First-principles data

TaRu (P4/mmm), started as P4/mmm | PBE (remark: doubtful: it includes the strain energy of another functional's geometry) | formation energy from the elements -0.29 eV per atom
wurtzite LiF, pressurized to 6 GPa | PBEsol | V/N 8.7 Å³ per atom; vs experiment: LiF (Fm-3m) at ambient pressure: volume 8.17 Å³/atom (diffraction)